{"compound": "Zr2CoCuSn2", "space_group": "P-4m2", "method": "r2SCAN", "volume [Å3/atom]": 19.4}
{"compound": "In2AlAs3", "space_group": "I-4m2", "method": "HSE06", "theoretical Eg^dir [eV]": 1.13, "theoretical fundamental gap including spin–orbit effects [eV]": 1.01}
{"compound": "V-phase Sc2AlSi2(310) surface", "method": "r2SCAN", "surface energy [J/m²]": 1.34}
{"compound": "MgSc5N6", "space_group": "C2/m", "method": "r2SCAN", "volume [Å3/atom]": 11.3}
{"compound": "LaPd2Ge", "space_group": "Pnma", "method": "r2SCAN", "theoretical band gap Eg [eV]": 0.00}
{"compound": "SrTbF5", "space_group": "C2/c", "method": "r2SCAN", "volume [Å3/atom]": 13.7}
{"compound": "GdYO2", "space_group": "P63/mmc", "method": "BEEF-vdW", "theoretical band gap Eg [eV]": 0.00}
{"compound": "CuAu-I Ga0.5Al0.5As(100) surface", "method": "r2SCAN+rVV10", "semilocal ionisation potential IP = E_vac − EV [eV]": 5.37, "χ (semilocal DFT) [eV]": 3.90}
{"compound": "KFeP", "space_group": "P4/nmm", "method": "r2SCAN+rVV10", "maximum magnetic moment on an individual atom [μB]": 2.79, "net magnetization [T]": 0.00, "energy of the lowest non-ferromagnetic order relative to the ferromagnetic state [meV per magnetic atom]": -372}
{"compound": "LaZn3As3", "space_group": "Pnma", "method": "r2SCAN+D4", "bulk elastic modulus [GPa]": 73}
{"compound": "Th2S3-type titanium(III) oxide", "space_group": "Pnma", "method": "r2SCAN+U", "bulk elastic modulus [GPa]": 209, "measured": "bulk modulus = 296 GPa (powder, synchrotron X-ray diffraction in a diamond anvil cell)"}
{"compound": "B3 zinc oxide", "system": "spin polarization neglected", "method": "r2SCAN", "theoretical band gap Eg [eV]": 1.13, "measured": "ZnO (zinc blende, F-43m): band gap = 3.27 eV"}
{"compound": "Rb3Bi2I6Br3(10-10) surface", "space_group": "P-3m1", "method": "r2SCAN+rVV10", "remark": "perhaps lowered by a distortion", "surface energy [J/m²]": 0.14}
{"compound": "MgNi", "space_group": "Pm-3m", "method": "r2SCAN, from the Fermi surface", "mean free-carrier plasma frequency ωpl [eV]": 6.26}
{"compound": "La2Hf2O7", "space_group": "P21/c", "method": "r2SCAN", "shear modulus μ [GPa]": 35, "Young modulus [GPa]": 93}
{"compound": "cubic Laves phase CaIr2", "method": "r2SCAN", "net magnetic moment μ [μB/atom]": 0.15}
{"compound": "YGaTeO6", "space_group": "P-31c", "method": "HSE06", "theoretical band gap Eg [eV]": 5.37}
{"compound": "ZnIn2SnP4", "space_group": "I-4", "method": "r2SCAN", "ΔHf [eV per atom]": -0.32}
{"compound": "Ca2MnWO6", "space_group": "P2_1/c", "method": "r2SCAN+U", "ρ_calc [g cm⁻³]": 5.72, "E_compound − E_competing phases [meV per atom]": -17}
{"compound": "Pr4Cu3Bi8", "space_group": "P-4m2", "method": "r2SCAN", "ΔHf [eV per atom]": -0.62}
{"compound": "Ti2Nb3Mo4(001) surface", "space_group": "I4/mmm", "system": "slab: large", "method": "r2SCAN", "adsorption energy E_ads of O at the r2SCAN level [eV]": -2.229}
{"compound": "TaCoB", "space_group": "Pmmn", "method": "r2SCAN+rVV10", "bulk elastic modulus [GPa]": 290}
{"compound": "Ba2PdH4", "space_group": "Pnma", "method": "r2SCAN+rVV10", "bulk elastic modulus [GPa]": 43}
{"compound": "Ni5GeSi", "space_group": "P4/mmm", "system": "(102) surface, no spin", "method": "r2SCAN", "WF [eV]": 4.76}